Crystal & Symmetry & Case & Theory & Remark & Result & observed \\
\hline
r-BN & R3m & -0.75% biaxial strain in the (0001) plane & r2SCAN+rVV10 & - & computed smallest valence-to-conduction band gap at the same k-point 5.441 eV & BN (hexagonal (h-BN), P63/mmc): smallest direct gap = 6.4 eV (film, 300 K, photocurrent spectroscopy) \\
monoclinic GaAl$_{3}$P$_{3}$Sb & Cm, monoclinic & -2% uniaxial strain along [010] & HISS & - & computed smallest valence-to-conduction band gap at the same k-point 1.240 eV; E$_{strain}$ 3.783 meV/atom; axial stress under uniaxial loading (tensile positive) -2.753 GPa & - \\
rhombohedral YVN$_{2}$ & R$\bar{3}$m, rhombohedral & on the lattice of YTaN2 & HSE & doubtful: the cell isn't fully relaxed & computed smallest valence-to-conduction band gap at the same k-point 0.539 eV & - \\
tetragonal CdCN$_{2}$ (cadmium cyanamide) & I$\bar{4}$2d, tetragonal & on the lattice of ZnCN2 & DFT-LDA & doubtful: a control may not isolate what it is meant to, or may not be quite as described & computed smallest valence-to-conduction band gap at the same k-point 2.483 eV & - \\
tetragonal yttrium niobate & - & +0.8% biaxial strain in the (001) plane & GGA-PBEsol & - & computed smallest valence-to-conduction band gap at the same k-point 3.990 eV & unstrained YNbO4 (C2/c): optical gap = 4.4 eV (luminescence excitation spectrum) \\
trigonal Al$_{2}$PAs & P3m1, trigonal & +2.4% biaxial strain in the (0001) plane & r2SCANh & - & computed smallest valence-to-conduction band gap at the same k-point 2.567 eV; E$_{strain}$ 14.23 meV/atom; ⟨σ$_{∥}$⟩ (tension positive) 4.328 GPa & - \\
hexagonal CsAlSi & P6$_{3}$/mmc, hexagonal & - & revPBE0 & - & computed smallest valence-to-conduction band gap at the same k-point 1.308 eV & - \\
trigonal Hg$_{3}$Zn$_{3}$S$_{4}$Se$_{2}$ & P3m1, trigonal & - & HSE & - & computed smallest valence-to-conduction band gap at the same k-point 1.232 eV & - \\
Rb3LuCl6 & R-3 & - & r2SCAN+D3(BJ)-ATM & - & computed smallest valence-to-conduction band gap at the same k-point 5.841 eV & - \\
monoclinic CsRb$_{2}$NbSe$_{3}$Te & Cm, monoclinic & +2% uniaxial strain along [010] & r²SCAN & - & computed smallest valence-to-conduction band gap at the same k-point 2.117 eV & - \\
monoclinic CaCdSn$_{3}$O$_{8}$ & Cm, monoclinic & - & r2SCAN+rVV10 & - & computed smallest valence-to-conduction band gap at the same k-point 2.707 eV & - \\
rhombohedral MgCdZn$_{3}$S$_{5}$ & R3m, rhombohedral & - & BLYP & - & computed smallest valence-to-conduction band gap at the same k-point 1.513 eV & - \\